First-principles data

Compound  Symmetry  Case  observed  Method  Remark  Result
HfN₄Si₂  R3m  -3% biaxial strain in the (11-20) plane  -  GGA-PBEsol  -  c lattice constant 14.34 Å; density ρ 7.051 g/cm^3; mean distance to the closest neighbouring atom 1.846 Å; min. Hf–1NN distance 1.963 Å; maximum first-shell Hf–neighbour separation r_max 2.116 Å; lattice strain perpendicular to the (112̄0) planes 3.284 %
Hf₃Mo₃Sn₂  R32  +2.4% biaxial strain in the (11-20) plane  -  r²SCAN  -  c lattice constant 9.335 Å; density ρ 11.50 g/cm^3; mean distance to the closest neighbouring atom 2.729 Å; min. Hf–1NN distance 2.633 Å; maximum first-shell Hf–neighbour separation r_max 3.443 Å; lattice strain perpendicular to the (112̄0) planes -2.642 %
Ge₃Si  P4̄m2  -2% biaxial strain in the (100) plane  -  GGA-PBEsol  -  c lattice constant 5.497 Å; density ρ 4.742 g/cm^3; mean distance to the closest neighbouring atom 2.396 Å; min. Si–1NN distance 2.380 Å; maximum first-shell Si–neighbour separation r_max 2.403 Å; lattice strain perpendicular to the (100) planes 1.089 %
NaNbO3  R3m  +2.4% biaxial strain in the (11-20) plane  unstrained NaNbO3 (orthorhombic, Pbcm): density 4.55 g/cm³  GGA-PBE  -  c lattice constant 7.139 Å; density ρ 4.135 g/cm^3; mean distance to the closest neighbouring atom 2.009 Å; min. Na–1NN distance 2.515 Å; maximum first-shell Na–neighbour separation r_max 2.595 Å; lattice strain perpendicular to the (112̄0) planes -1.733 %
hcp Cd  P6₃/mmc  +0.75% uniaxial strain along [11-20]  unstrained Cd (hcp, P63/mmc): a = 2.973, c = 5.605 Å (293 K); unstrained Cd (hexagonal, P63/mmc): density 8.65 g/cm³ (298 K)  GGA-PBEsol  -  c lattice constant 5.279 Å; density ρ 8.963 g/cm^3; mean distance to the closest neighbouring atom 3.010 Å; min. Cd–1NN distance 3.010 Å; maximum first-shell Cd–neighbour separation r_max 3.170 Å; average lateral strain -0.250 %
AlCd₂NbS₆  R3  +1.5% biaxial strain in the (11-20) plane  -  GGA-PBE  -  c lattice constant 18.64 Å; density ρ 4.045 g/cm^3; mean distance to the closest neighbouring atom 2.415 Å; min. Al–1NN distance 2.390 Å; maximum first-shell Al–neighbour separation r_max 2.507 Å; lattice strain perpendicular to the (112̄0) planes -1.067 %
γ-KNO₃  -  +3% uniaxial strain along [1-100]  unstrained KNO3 (R3m): a = 5.433, c = 8.825 Å (123 K, diffraction)  GGA-PBE  doubtful  c lattice constant 9.320 Å
Al₄Sr  I4/mmm  +1.6% biaxial strain in the (100) plane  unstrained Al4Sr (I4/mmm): a = 4.489, c = 11.276 Å (single crystal, 293 K, single-crystal X-ray diffraction), density 2.948 g/cm³ (X-ray density)  GGA-PBEsol  -  c lattice constant 11.38 Å; density ρ 2.928 g/cm^3; mean distance to the closest neighbouring atom 2.800 Å; min. Sr–1NN distance 3.389 Å; maximum first-shell Sr–neighbour separation r_max 3.642 Å; lattice strain perpendicular to the (100) planes -1.440 %